Computed values

crystal  space group  method  result  measured
Nb2O5  C2/c  r2SCAN  calculated lowest direct bandgap 3.39 eV  Nb2O5 (orthorhombic T-phase, Pbam): band gap = 3.42 eV (powder, UV-vis spectroscopy)
higher manganese silicide Mn4Si7  -  r2SCAN  calculated lowest direct bandgap 1.07 eV  Mn4Si7 (P-4c2): smallest direct gap = 0.9 eV (film, optical absorption)
RbCuThSeS2  Cmcm  HSE06  calculated lowest direct bandgap 2.81 eV  -
LaUO4  I41/amd  HSE06  calculated lowest direct bandgap 2.72 eV  -
MoAgNa2Cl6  P-31c  HSE06  calculated lowest direct bandgap 3.70 eV  -
BeMgSe2  I-42d  HSE06  calculated lowest direct bandgap 3.62 eV  -
pyrochlore Ta2Sn2O7  -  HSE06  calculated lowest direct bandgap 2.46 eV  -
V6HfO17  C2  HSE06  calculated lowest direct bandgap 3.57 eV; mass per unit volume 3.23 g/cc; E_hull (compound itself excluded from the hull) 24 meV/atom  -
Al2SbAs  R3m  HSE06  calculated lowest direct bandgap 1.19 eV; calculated fundamental gap including spin–orbit effects 0.97 eV  -
Al5O10As  P1  HSE06  calculated lowest direct bandgap 5.49 eV  -
ZnK2GeO4  Pca21  HSE06  calculated lowest direct bandgap 4.86 eV  -
HfZr3O8  P-4m2  HSE06  calculated lowest direct bandgap 5.60 eV  -
YZr2VO8  I-42m  HSE06  calculated lowest direct bandgap 4.00 eV  -
CsB3H  I4/mmm  HSE06  calculated lowest direct bandgap 1.12 eV  -
AlAcO3  Pm-3m  HSE06  calculated lowest direct bandgap 5.59 eV  -
LiCuZnGeS4  I-4  HSE06  calculated lowest direct bandgap 2.92 eV; calculated fundamental gap including spin–orbit effects 2.91 eV; mass per unit volume 3.59 g/cc; E_hull (compound itself excluded from the hull) -2 meV/atom  -
LiPN2  I-42d  r2SCAN+rVV10  calculated lowest direct bandgap 5.15 eV  -
RbTaP2O8  P-3  HSE06  calculated lowest direct bandgap 5.42 eV  -
SnLiNaTe2  Pnma  r2SCAN+rVV10  calculated lowest direct bandgap 1.42 eV  -
In15SbO24  R3  HSE06  calculated lowest direct bandgap 2.04 eV; calculated fundamental gap including spin–orbit effects 1.46 eV; mass per unit volume 7.02 g/cc; E_hull (compound itself excluded from the hull) 30 meV/atom  -
CsNaLiAlO3  Cc  PBE0  calculated lowest direct bandgap 5.57 eV; mass per unit volume 3.72 g/cc  -
ZnHPTeO6  P21  vdW-DF-cx  calculated lowest direct bandgap 3.52 eV  -
RbSbO3  R-3  HSE06  calculated lowest direct bandgap 4.80 eV; calculated fundamental gap including spin–orbit effects 4.57 eV  -
MgCa2N2  Cmc21  HSE06  calculated lowest direct bandgap 2.54 eV  -
Zr2ScRbO6  P-31m  HSE06  calculated lowest direct bandgap 6.00 eV  -
RbSbTe2  I-4m2  HSE06  calculated lowest direct bandgap 1.58 eV; calculated fundamental gap including spin–orbit effects 1.34 eV  -
SrBa3C6  P-1  HSE06  calculated lowest direct bandgap 1.00 eV; calculated fundamental gap including spin–orbit effects 0.99 eV  -
Sn3Ge20  Pm-3n  HSE06  calculated lowest direct bandgap 1.85 eV  -
TiGa2O5  Cmcm  HSE06  calculated lowest direct bandgap 4.78 eV; calculated fundamental gap including spin–orbit effects 4.68 eV; mass per unit volume 5.02 g/cc; E_hull (compound itself excluded from the hull) 40 meV/atom  -
KSbO3  R-3  HSE06  calculated lowest direct bandgap 4.92 eV; calculated fundamental gap including spin–orbit effects 4.72 eV  -
ScAs5O14  P21  HSE06  calculated lowest direct bandgap 4.00 eV  -
Sr21Ba6O26  I4mm  r2SCAN  calculated lowest direct bandgap 0.34 eV  -